Calculated properties

| crystal | space group | case | method | remark | highest-frequency Γ mode without LO–TO splitting [cm-1] | measured |
|---|---|---|---|---|---|---|
| orthorhombic PtAgCuNi | Pmmm | - | EAM (force field) | without LO-TO splitting | 255 | - |
| orthorhombic CdHg3STe3 | Pmm2 | - | r²SCAN | without LO-TO splitting | 228 | - |
| hexagonal KO | P-62m | - | GGA-PBEsol | without LO-TO splitting | 865 | KO (Cmce): highest zone-centre phonon = 762 cm⁻¹ (powder, Raman) |
| trigonal CdZnSSe | P3m1 | cell parameters taken from HgZnSSe | GGA-PBEsol | without LO-TO splitting | 313 | - |
| Pb2SeTe | P4/mmm | +1.5% uniaxial strain along [110] | PET-OMAD-S (machine-learned potential) | without LO-TO splitting | 83 | - |
| EuCa | P4/mmm | - | GGA-PBEsol | not the ground state; without LO-TO splitting | 138 | - |
| tetragonal Sr2SbH | P4/mmm | cell parameters taken from Sr2SbF | SevenNet-l3i5 (machine-learned potential) | without LO-TO splitting | 480 | - |
| Ni3Sb | P63/mmc | +1% biaxial strain in the (0001) plane | PET-OMAD-S (machine-learned potential) | without LO-TO splitting | 270 | - |
| tetragonal CuAl3 | P4/mmm | - | GGA-PBE | without LO-TO splitting | 280 | - |
| tetragonal HfSnO4 | I4_1md | - | MACE-MPA-0 (machine-learned potential) | without LO-TO splitting | 746 | - |
| cubic TaFe2 | Fd-3m | - | SevenNet-0 (machine-learned potential) | without LO-TO splitting | 269 | - |
| rhombohedral Zn2SeTe | R3m | - | PBEsol+D3(BJ) | without LO-TO splitting | 227 | - |
| tetragonal In2SbP | P-4m2 | cell parameters taken from In2AsP | PET-OMAD-S (machine-learned potential) | without LO-TO splitting | 336 | - |
| monoclinic MgZn5O6 | Cm | - | MACE-MPA-0 (machine-learned potential) | without LO-TO splitting | 539 | - |
| orthorhombic B4NPAs2 | Pmm2 | - | PBE+D3(BJ) | without LO-TO splitting | 1108 | - |
| TiS2 | P63/mmc | - | rVV10 | without LO-TO splitting | 371 | - |